Computed values

Task: estimate the evGW@r2SCAN result for hexagonal WS2 [#194] (fixed WSe2 cell).
Answer: calculated smallest valence-to-conduction band gap at the same k-point 2.010 eV
As measured, unstrained WS2 (P63/mmc) has a smallest direct gap of 1.97 eV (spectroscopic ellipsometry).

Task: estimate the GW (G0W0@r2SCAN) result for rhombohedral Sn3PtS7Te [#160].
Answer: calculated smallest valence-to-conduction band gap at the same k-point 1.138 eV

Task: estimate the DFT (LDA) result for tetragonal Mg5ZnO6 [#123] (biaxial ε∥ = +1%, (001) plane).
Answer: calculated smallest valence-to-conduction band gap at the same k-point 3.688 eV

Q: What does hybrid DFT (HSE06) give for tetragonal Ag2InBSe4 [#82]?
A: The calculated smallest valence-to-conduction band gap at the same k-point is 1.632 eV.